DFT results

SnAuPr (P63mc), lattice parameters set to PrAuGe values by optPBE-vdW -> magnetic moment 0.71 μB/atom
SrFeOsO6 (P312) by DFT-PBEsol (remark: doubtful) -> magnetic moment 0.00 μB/atom
Ru3CoNi2 (Pmmm), on the lattice of Fe3CoNi2 by DFT-r2SCAN -> magnetic moment 0.37 μB/atom
MoNiO3 (R-3), +2% biaxial strain parallel to (0001), zero out-of-plane strain by DFT-HSE06 (remark: doubtful: the cells may be in different spin or electronic states, so their differences needn't come from the stated change) -> magnetic moment 0.00 μB/atom
VHfSi2O7 (C2), at a pressure of 1.5 GPa by PBEsol+SOC -> magnetic moment 0.27 μB/atom
PbMn3 (P63/mmc) by rev-vdW-DF2 -> magnetic moment 2.66 μB/atom
AgGdTe2 (P-421m) by DFT-r2SCAN -> magnetic moment 0.00 μB/atom
ULi3O4 (I4/mmm), +3% strain along the [100] axis, no transverse cell relaxation by HISS -> magnetic moment 0.12 μB/atom
RhLi3O4 (Cmmm) by DFT-HSE06 (remark: not the ground state) -> magnetic moment 0.25 μB/atom
SnMnTl2Se4 (I-42m), lattice parameters set to Tl2MnSnTe4 values by DFT-PBEsol -> magnetic moment 0.00 μB/atom
Al3FeTiZr (R3m) by MVS -> magnetic moment 0.66 μB/atom
VZrI6 (P-31m) by DFT (LDA) (remark: not the ground state) -> magnetic moment 0.31 μB/atom
Mn3Mo (Immm) by revTPSS (remark: doubtful) -> magnetic moment 1.90 μB/atom
CoMnYGe2 (F222) by DFT-r2SCAN -> magnetic moment 0.98 μB/atom
SnGdO (P4/nmm) by DFT-r2SCAN -> magnetic moment 2.33 μB/atom
antiperovskite PtMn3N (Pm-3m) by optB88-vdW+SOC (remark: not the ground state) -> magnetic moment 1.94 μB/atom
VZrBr6 (P-31m) by DFT (LDA) -> magnetic moment 0.00 μB/atom
AlCr (Pm-3m) by DFT-r2SCAN (remark: not the ground state) -> magnetic moment 1.42 μB/atom
Li2ReCl6 (R-3) by optB86b-vdW -> magnetic moment 0.33 μB/atom
KRuO3 (P21/m) by PBEsol+SOC -> magnetic moment 0.19 μB/atom
Pt3Mn (Pm-3m), lattice parameters set to MnFe3 values by OFR2 -> magnetic moment 1.01 μB/atom [experiment: unstrained Pt3Mn (Cu3Au type, Pm-3m): saturation moment per atom = 1.03 μB (77 K)]
ZnAuNd2Si2 (P-6m2), at a pressure of 2 GPa by HSE03 (remark: doubtful: the run may have ended in a false, metastable or unconverged electronic or spin state) -> magnetic moment 1.22 μB/atom
AlCoGe (P4/nmm) by r2SCAN+rVV10 -> magnetic moment 0.19 μB/atom
Ni9Pd2Li (P-3m1), lattice parameters set to LiPd2Cu9 values by DFT-PBEsol -> magnetic moment 0.50 μB/atom
VHgCdO4 (Cm) by optB88-vdW -> magnetic moment 0.14 μB/atom
VFeCoGe (F-43m), on the lattice of VFeCoSi by DFT-r2SCAN -> magnetic moment 0.50 μB/atom [experiment: unstrained VFeCoGe (alloy, Im-3m): saturation moment per atom = 0.4481 μB (100 K, magnetization isotherm to 3 T)]
Fe2BC (Amm2) by AM05+SOC -> magnetic moment 0.97 μB/atom
AlInTiY (P4mm) by MS-B86bl (remark: not the ground state) -> magnetic moment 0.26 μB/atom
Mn2As (P4/nmm), +3% uniaxial strain along [100], other dimensions held by DFT-HSE06 -> magnetic moment 2.96 μB/atom
L12 FePt3 by DFT-PBEsol -> magnetic moment 1.08 μB/atom [experiment: FePt3 (disordered fcc, Fm-3m): saturation moment per atom = 1 μB (disordered by cold working, low temperature)]
MnNiPdS6 (P312) by rVV10 (remark: not the ground state; doubtful: it relaxed to a cell whose proportions differ from the given one's by over 8%) -> magnetic moment 0.31 μB/atom
Au2NiFeLa3 (Cm) by AM05 (remark: not the ground state) -> magnetic moment 0.24 μB/atom